crystal	symmetry	system	theory	remark	result	measured
Fe$_2$CoGe	C2/m	-	HSE12s	-	density of states within about 0.4 eV of the Fermi level 0.337 states/eV per atom; spin polarisation near the Fermi level -26.89 %; largest spin moment on one atom 3.417 μB	-
Rb$_2$SiP$_2$	Ibam	on the lattice of K2SiP2	HSE06	-	calculated smallest direct gap 2.658 eV	-
TiVC	Pmn2$_1$	-	PBEsol	-	lowest optical phonon at the zone centre (negative if imaginary) 51.33 cm⁻¹; electron-phonon coupling constant λ 0.321; electrons' mean free path at 300 K 4.971 nm	-
CrNi$_3$S$_4$	P-43m	-	MACE-MPA-0 (machine-learned potential)	-	longitudinal speed of sound in a polycrystal 4.430 km/s; transverse speed of sound in a polycrystal 2.141 km/s; elastic Debye temperature 275.8 K	-
LaAu4Zn	F-43m	-	PET-OMAD-S (machine-learned potential)	-	lowest optical phonon at the zone centre (negative if imaginary) -25.20 cm⁻¹	-
Ba$_4$PoTe$_3$	Pm-3m	+2.4% biaxial strain in the (001) plane	r2SCAN+D4	-	calculated band gap 1.95 eV	-
CuAl2AsSe2	I-4m2	-	evGW0@r2SCAN	-	calculated smallest direct gap 1.592 eV	-
MgCdGa$_4$O$_8$	F-43m	-	HSE06	-	calculated band gap 4.07 eV	-
PdPt$_7$Ge$_2$	Cm	-	SCAN+rVV10	-	volume 15.6 Å³ per atom	-
InBi	F-43m	-	PBEsol	-	volume 38.0 Å³ per atom	InBi (P4/nmm): volume = 29.88 Å³/atom (diffraction)
Li$_2$AlCoO$_4$	P2/m	-	PET-OMat-S (machine-learned potential)	-	shear modulus (Hill average) 81.55 GPa; Young's modulus (Hill average) 203.6 GPa; Poisson's ratio (Hill average) 0.248; longitudinal speed of sound in a polycrystal 7.660 km/s; transverse speed of sound in a polycrystal 4.433 km/s; elastic Debye temperature 726.7 K	-
chalcopyrite CdSiSb$_2$	-	-	r²SCAN	-	electron effective mass 0.04 electron masses	-
Zr$_2$Nb$_2$CN	P3m1	-	r²SCAN	-	lowest optical phonon at the zone centre (negative if imaginary) 50.61 cm⁻¹	-
LuGeNO$_2$	Imma	-	DD-r2SCANH	-	calculated band gap 3.48 eV	-
AgSn2	R-3m	-	PBEsol	doubtful	mean Fermi velocity 10.02 10⁵ m/s	-
L12 MnPt$_3$	Pm-3m	-1.6% biaxial strain in the (110) plane	r²SCAN	-	volume 14.7 Å³ per atom	unstrained MnPt3 (Pm-3m): volume = 14.80 Å³/atom (diffraction)
LaNaSeTe	R-3m	-	PBEsol	-	volume 31.1 Å³ per atom	-
Zr4AuInN2	P-6m2	-	r²SCAN	-	volume 17.0 Å³ per atom	-
MgPb$_4$Se$_4$S	Immm	-	r²SCAN	-	volume 27.3 Å³ per atom	-
V2Nb2MoWP6	R3	-	PBEsol	-	transverse speed of sound in a polycrystal 4.251 km/s; elastic Debye temperature 578.6 K	-
ScW$_5$	Cmmm	-	LDA	-	density of states within about 0.2 eV of the Fermi level 0.624 states/eV per atom	-
NaAuF$_4$	I4/mcm	-	PBEsol	-	mean electronic relative permittivity 2.541; long-wavelength refractive index (mean over directions) 1.594; birefringence (extraordinary less ordinary index) 0.043	-
Y2ScAg3	P4/mmm	-	HSE06	-	volume 22.9 Å³ per atom	-
GaAl3N2P2	Pm	+3% uniaxial strain along [001]	PBEsol	-	energy relative to the unstrained cell 6.660 meV/atom; uniaxial stress, positive in tension 4.918 GPa	-